First-principles data

- A15 Nb3Sn (Pm-3n): DFT-PBE aggregate shear modulus 30.1 GPa, isotropic Young's modulus 85.2 GPa, ν_iso 0.413, elastic stiffness coefficient c11 214 GPa, elastic stiffness coefficient c12 139 GPa, elastic stiffness coefficient c13 139 GPa [experiment: Young's modulus 130 GPa (A15, polycrystal, 300 K, reacted layer, about 1-2 at.% Cu, slightly Sn-poor, vibrating reed), C11 253.8 GPa (single crystal, 300 K, 24.5 at.% Sn, ultrasonic), C12 112.4 GPa (single crystal, 300 K, ultrasonic velocity)]
- orthorhombic potassium sulfate: optB88-vdW aggregate shear modulus 19.8 GPa, isotropic Young's modulus 50.2 GPa, ν_iso 0.269, elastic stiffness coefficient c11 69.0 GPa, elastic stiffness coefficient c12 23.8 GPa, elastic stiffness coefficient c13 22.3 GPa [experiment: shear modulus 17.4 GPa, Young's modulus 44.1 GPa, Poisson's ratio 0.27]
- barium magnesium fluoride (Cmc2_1): optB88-vdW aggregate shear modulus 32.3 GPa, isotropic Young's modulus 82.2 GPa, ν_iso 0.271, elastic stiffness coefficient c11 136 GPa, elastic stiffness coefficient c12 35.6 GPa, elastic stiffness coefficient c13 64.9 GPa [experiment: shear modulus 33.18 GPa (orthorhombic, 293 K, Hill average of measured single-crystal constants, ultrasonic pulse), Poisson's ratio 0.269 (orthorhombic, 293 K, Hill average of single-crystal constants, ultrasonic pulse)]
- rock-salt zirconium carbide: RPBE aggregate shear modulus 157 GPa, isotropic Young's modulus 378 GPa, ν_iso 0.205, elastic stiffness coefficient c11 438 GPa, elastic stiffness coefficient c12 101 GPa, elastic stiffness coefficient c13 101 GPa [experiment: shear modulus 162 GPa (298 K), Young's modulus 410 GPa (cubic), Poisson's ratio 0.196 (cubic, polycrystal, 293 K), C11 472 GPa (single crystal, 298 K, carbon-deficient, ZrC0.89 to ZrC0.94), C12 98.7 GPa (cubic, single crystal, 298 K)]
- cubic strontium titanate (Pm-3m): HSEsol aggregate shear modulus 131 GPa, isotropic Young's modulus 325 GPa, ν_iso 0.237, elastic stiffness coefficient c11 384 GPa, elastic stiffness coefficient c12 117 GPa, elastic stiffness coefficient c13 117 GPa [experiment: shear modulus 117 GPa (perovskite, isotropic aggregate), Young's modulus 285 GPa, Poisson's ratio 0.236, C11 316 GPa (cubic perovskite), C12 102.5 GPa (single crystal, 293 K, ultrasonic)]
- eitelite Na2Mg(CO3)2: optB86b-vdW aggregate shear modulus 39.2 GPa, isotropic Young's modulus 99.8 GPa, ν_iso 0.273, elastic stiffness coefficient c11 178 GPa, elastic stiffness coefficient c12 47.3 GPa, elastic stiffness coefficient c13 33.3 GPa
- cubic potassium tantalate: BLYP aggregate shear modulus 118 GPa, isotropic Young's modulus 289 GPa, ν_iso 0.229, elastic stiffness coefficient c11 388 GPa, elastic stiffness coefficient c12 73.7 GPa, elastic stiffness coefficient c13 73.7 GPa [experiment: shear modulus 124 GPa, Young's modulus 316 GPa, Poisson's ratio 0.27, C11 393.6 GPa, C12 102.7 GPa (cubic perovskite, single crystal, Brillouin scattering)]
- rock-salt rubidium fluoride: optB88-vdW aggregate shear modulus 15.1 GPa, isotropic Young's modulus 38.8 GPa, ν_iso 0.288, elastic stiffness coefficient c11 67.9 GPa, elastic stiffness coefficient c12 12.0 GPa, elastic stiffness coefficient c13 12.0 GPa [experiment: shear modulus 12.74 GPa (rock salt, single crystal, 300 K, Hill average from single-crystal constants, ultrasonic pulse), Young's modulus 33.35 GPa (NaCl structure, polycrystal, 298 K, Voigt-Reuss-Hill average of single-crystal constants, from single-crystal elastic constants), Poisson's ratio 0.299 (NaCl structure, polycrystal, 298 K, Voigt-Reuss-Hill average of single-crystal constants, from single-crystal elastic constants), C11 55.25 GPa (300 K), C12 13.95 GPa (NaCl structure, single crystal, 298 K, adiabatic, ultrasonic)]